At the SevenNet-l3i5 (machine-learned potential) level, Pd₃Pt₃NiSn [Amm2] shows an energy of formation of -0.26 eV/atom.
According to DFT-r2SCAN, Ag₂HgSnSTe₃ [Cc] has a volume of 31.5 Å³/atom.
At the PET-MAD-S 1.6 (machine-learned potential) level, YPdHg [P-62m] shows a shear modulus (Hill average) of 28.37 GPa, a Young's modulus (Hill average) of 76.69 GPa, an elastic constant C11 of 127.8 GPa, an elastic constant C12 of 77.56 GPa, an elastic constant C13 of 70.67 GPa and an elastic constant C33 of 95.91 GPa.
According to DFT-r2SCAN, Hf₂RhCu₃Al₂ [P3m1] has a computed band gap of 0.00 eV.
As measured, PbBi2S4 (Pnma) has a volume of 24.86 Å³/atom (diffraction). At the PET-MAD-S 1.6 (machine-learned potential) level, PbBi₂S₄ [Cmcm] shows a volume of 26.5 Å³/atom.
According to DFT-r2SCAN, CrFeB₈ [Pmn2₁] (at 8 GPa) has a density of states within about 0.4 eV of the Fermi level of 0.178 states/eV per atom.
At the revTPSS level, GeTe₃ [P4/mmm] (remark: doubtful) shows a density of states within about 0.2 eV of the Fermi level of 0.393 states/eV per atom and a mean Fermi velocity of 11.15 10⁵ m/s.
At the DFT-r2SCAN level, Mn₂CoGa₃ [P4/mmm] shows an energy of formation of -0.20 eV/atom.
At the DFT-PBEsol level, Al₂BAs₃ [Imm2] (remark: doubtful) shows a static permittivity of 12.2.
According to PBEsol+SOC, Rb₂NaSmCl₆ [Fm3̄m] has a net moment of 0.50 μB/atom.
When Sc2O3 (Ia-3) is measured, the volume is 11.80 Å³/atom (diffraction). According to MACE-MPA-0+D3(BJ) (machine-learned potential), Sc2O3 [R-3] has a volume of 12.3 Å³/atom.
According to DFT-r2SCAN, tricalcium silicate [I4/mcm] has a mean electron mass of 1.37 m_e.